PBEsol+DMFT run on Mn₃Pt [P-4m2, tetragonal], (100) biaxial strain, ε = +4.5% finished: computed band gap = 0.00 eV [experiment: unstrained Mn3Pt (cubic L1_2, Pm-3m): band gap = 0 eV (metallic, no gap)]
EAM (force field) run on TaTiCo₃Cu [R3m, rhombohedral], +1.6% [0001] uniaxial strain finished: energy relative to the unstrained cell = 2.025 meV/atom, uniaxial stress, positive in tension = 3.084 GPa
HSE06 run on Sc₆Bi₂SbTe₃ [C2/m, monoclinic], (001) biaxial strain, ε = -4.5% finished: computed band gap = 0.00 eV
LDA run on InNbF₈ [Amm2, orthorhombic] finished: computed smallest direct gap = 3.882 eV
HSE06 run on Al7P5Sb2 [R3m] finished: computed band gap = 0.80 eV
rigid-ion Morse (force field) run on Ba6SnO8 [Fm-3m] finished: lowest optical phonon at the zone centre (negative if imaginary) = 55.55 cm⁻¹
mTASK run on CsAlSe₂O₈ [P-3m1, trigonal], at a pressure of 8 GPa (remark: doubtful) finished: hole mass (harmonic mean over directions) = 1.845 m_e
PBEsol run on In₅GaAs₄Sb₂ [Pmm2, orthorhombic] finished: volume = 29.3 Å³/atom
r2SCAN run on CuCo₂Ni [I-4m2, tetragonal] finished: volume = 10.9 Å³/atom
PBEsol run on LuLi4 [I4/m] finished: bulk modulus = 21 GPa
r2SCAN run on Ta₂VO₆ [P4₂/mnm, tetragonal], (100) plane strained biaxially by +2%, remaining dimensions unchanged (remark: not the ground state) finished: mean distance to the nearest neighbour = 2.017 Å, shortest distance from O to its first shell of neighbours = 1.993 Å, longest distance from O to its first shell of neighbours = 2.162 Å
r2SCAN run on Fe₃CoPtNi [P4mm, tetragonal] (remark: doubtful: it includes the strain energy of another functional's geometry) finished: formation energy = -0.11 eV/atom
HISS run on YRuPO [P4/nmm, tetragonal], (001) biaxial strain, ε = -0.5% finished: computed band gap = 0.00 eV
r2SCAN run on La₄AsPTe₂ [Pmm2, orthorhombic] finished: volume = 31.5 Å³/atom
PET-MAD-S 1.6 (machine-learned potential) run on CrB-type niobium monoboride, (001) biaxial strain, ε = +2.25% finished: energy relative to the unstrained cell = 19.50 meV/atom, mean in-plane stress, positive in tension = 11.77 GPa
LMBJ run on Pb₂YNbO₆ [C2/m, monoclinic], same cell size and shape as Pb₂LaNbO₆ finished: computed smallest direct gap = 3.545 eV
rVV10 run on C5H4P2O3Se2 [P-1], at 2 GPa finished: electron effective mass = 2.13 m_e
HSE06 run on Cs₂CaSnO₄ [P-1, triclinic], P2/m ordering finished: volume = 17.5 Å³/atom
PBEsol run on FePdPt₂Ni₄ [P-4m2, tetragonal], at a pressure of 3 GPa finished: density of states within about 0.4 eV of the Fermi level = 1.202 states/eV per atom, spin polarisation near the Fermi level = -38.75 %, largest spin moment on one atom = 2.879 μB
r2SCAN run on Ir₆Cu₃AlIn₂ [C2/m, monoclinic] finished: elastic Debye temperature = 280.4 K
PBEsol run on La₈W₂Te₄SeS [C2/m, monoclinic] finished: lowest optical phonon at the zone centre (negative if imaginary) = -119.8 cm⁻¹
r2SCAN+D4 run on C₆H₈P₂ [P2₁/c, monoclinic] (remark: doubtful: it includes the strain energy of another functional's geometry) finished: formation energy = 0.00 eV/atom
r2SCAN run on rock-salt ScN [Fm-3m] finished: lattice constant a = 4.510 Å, density = 4.270 g/cm³, mean distance to the nearest neighbour = 2.255 Å, shortest distance from N to its first shell of neighbours = 2.255 Å, longest distance from N to its first shell of neighbours = 2.255 Å [experiment: a = 4.498 Å (powder X-ray diffraction), density = 4.34 g/cm³ (NaCl type, 298 K)]
PET-OMat-S+D3(BJ) (machine-learned potential) run on AlS2 [P-1] (remark: doubtful: it relaxed to a cell whose proportions differ from the given one's by over 8%) finished: formation energy = -0.86 eV/atom
MACE-MPA-0 (machine-learned potential) run on BaCa₃S₄ [Cmmm, orthorhombic] finished: shear modulus (Hill average) = 32.54 GPa, Young's modulus (Hill average) = 80.61 GPa, Poisson's ratio (Hill average) = 0.238, longitudinal speed of sound in a polycrystal = 5.553 km/s, transverse speed of sound in a polycrystal = 3.254 km/s, elastic Debye temperature = 362.3 K
TASK run on InAl₆P₆Sb [R3m, rhombohedral] finished: computed band gap = 0.62 eV
PBEsol run on YCrPt₆ [P4/mmm, tetragonal] finished: longitudinal speed of sound in a polycrystal = 4.372 km/s, transverse speed of sound in a polycrystal = 2.189 km/s, elastic Debye temperature = 292.4 K
PBEsol run on CoPtAuAgSn4 [Cm], on the lattice of CoNiAuAgSn4 finished: density of states within about 0.2 eV of the Fermi level = 0.469 states/eV per atom
MACE-MPA-0 (machine-learned potential) run on Nb₁₅Mn [Cmmm, orthorhombic] finished: lowest optical phonon at the zone centre (negative if imaginary) = 79.98 cm⁻¹
PBEsol run on HfTiSi₄ [F222, orthorhombic], (001) biaxial strain, ε = +1.2% finished: volume = 15.1 Å³/atom
WC run on TiNbZn₄ [F-43m, cubic], (001) biaxial strain, ε = -4.5% finished: computed band gap = 0.00 eV
r2SCAN0 run on LiZn₂ScO₄ [I-42m, tetragonal] finished: computed smallest direct gap = 5.585 eV